DFT results

ScAl4 intermetallic [Cmmm] by r²SCAN => D_calc 3.00 g cm⁻³, formation energy ΔE_cp relative to the most competing phases 35 meV per atom, energy of cohesion 4.03 eV per atom, DOS(E_F) 0.29 per eV per atom
Rb5Li4Mg6H7F14 [Cmmm] by r2SCAN+rVV10 => total magnetic moment per atom 0.00 Bohr magnetons per atom
K6MgCl8 (potassium magnesium chloride) [I4/mmm] by r²SCAN => formation energy -2.20 eV per atom
Mg3Ti9O16 (magnesium titanium oxide) [Pm] by r²SCAN => formation energy -3.06 eV per atom
LiAlC (lithium aluminum carbide) [F-43m] by G0W0@r2SCAN => calculated spin-orbit-corrected G0W0 minimum direct gap 4.59 eV, calculated difference between the direct and fundamental band gaps (G0W0+SOC) 2.72 eV
NaAl2GeAs [P3m1] by HSE => calculated lowest direct bandgap 0.83 eV
Ag2GeS3 [Cmc2_1] by r²SCAN => atomic volume 22.4 Å^3/atom [experiment: volume = 22.06 Å³/atom (diffraction)]
Zn2GaSbO6 [R3], temperature: 300, bands: hse06, carriers: electrons, doping: 19 by phonons at Γ and the response to a field (r2SCAN) => static dielectric constant ε_s (AMSET input) 16.1, effective polar-optical-phonon (POP) energy 62 meV
Mg2Ti3WN6 (magnesium titanium tungsten nitride) [R3m] by r²SCAN => D_calc 6.58 g cm⁻³, formation energy ΔE_cp relative to the most competing phases 28 meV per atom, energy of cohesion 6.02 eV per atom, DOS(E_F) 0.21 per eV per atom
NaNbSiO5 [P21/c] by Meep, on r2SCAN with the gap of HSE06 => wire-grid extinction ratio (ER) at λ = 193 nm 57.6 dB, WGP transmission T (λ = 193 nm) 28 %
YAlSi (yttrium aluminum silicide) [P-6m2] by r²SCAN => bulk modulus K 89 GPa
C15 UOs2 by r²SCAN => atomic volume 17.7 Å^3/atom [experiment: volume = 17.68 Å³/atom (diffraction)]
ordered In0.5Al0.5Te [I-42d] by r2SCAN+rVV10 => total magnetic moment per atom 0.00 Bohr magnetons per atom
gallium oxide (Ga2O3) [Immm] by r2SCAN+U => atomic volume 10.2 Å^3/atom [experiment: Ga2O3 (C2/m): volume = 10.44 Å³/atom (273 K, diffraction)]
ordered Ba0.125Sr0.875AcGaTiO6 [F-43m], gap: own, wavelength: 266, thickness: 500 by r2SCAN with independent particles and PBE0's gap, at long wavelengths => static refractive index in the independent-particle approximation 2.04, independent-particle birefringence Δn in the long-wavelength limit 0.000
Li2PdC6 (lithium palladium carbide) [R-3m] by HSE => atomic volume 15.5 Å^3/atom
Cs2Ge4O9 [P63/m] by r2SCANh => formation energy -1.90 eV per atom
Pd7Ge (palladium germanide) [Fm-3m] by r²SCAN => total magnetic moment per atom 0.00 Bohr magnetons per atom
alpha-manganese selenide by r2SCAN, at 300 K with vibrations => r2SCAN volume at 300 K including vibrational effects 20.24 Å^3/atom [experiment: volume = 20.66 Å³/atom (diffraction)]
Ba2Ta2O7 (barium tantalum oxide) [Cmcm] by r²SCAN (remark: without LO-TO splitting) => highest Γ-point phonon frequency 866 1/cm
In2GeSe4 [P6_3mc] by TASK => calculated energy difference ΔE_g between the smallest direct and fundamental band gaps in TASK 0.59 eV
Mo2Tc [P-3m1], (10-12) surface by r2SCAN+rVV10 => workfunction 4.76 eV
Re5Al3 intermetallic [P4/nmm] by r²SCAN => formation energy -0.31 eV per atom
LaAcBe2O5 (lanthanum actinium beryllium oxide) [Cc] by r²SCAN => high-frequency dielectric constant 4.12, lowest optical phonon frequency at Γ 66 1/cm, highest optical phonon frequency for q → 0 including the nonanalytic term 904 1/cm, mean infrared-active phonon frequency 91 1/cm
ZnBe3Te4 [I-43m] by r²SCAN => calculated lowest direct bandgap 2.38 eV
ordered Hf0.75Ti0.25O2 [I-42m] by DD-r2SCANH with spin-orbit coupling => calculated bandgap energy 5.76 eV
Y4C3 (yttrium carbide) [I-43d] by r²SCAN => D_calc 5.32 g cm⁻³, energy of cohesion 6.01 eV per atom
YMg4Al7C8 (yttrium magnesium aluminum carbide) [P1] by r2SCANh => formation energy -0.20 eV per atom
LuHfN2 (lutetium hafnium nitride) [P4/mmm], spin-orbit: if heavy by Ziman's formula (on r2SCAN's electron-phonon coupling, with PBEsol's spin-orbit correction) => relative increase in electron-phonon resistivity with temperature at 300 K in r²SCAN (spin-orbit correction included, if any) 0.430 % per K
BaMgHgSb2 (barium magnesium mercury antimonide) [Pnma], temperature: 600, bands: hse06, carriers: holes, doping: 19 by phonons at Γ and the response to a field (r2SCAN+rVV10) => static dielectric constant ε_s (AMSET input) 30.1, effective polar-optical-phonon (POP) energy 11 meV
Ca2Ni3O8 (calcium nickel oxide) [C2/m] by r2SCAN+U => bulk modulus K 147 GPa
ordered Hf0.5Zr0.5O2 [Cmmm] by r²SCAN => modulus of elasticity in shear 103 GPa, E-modulus 268 GPa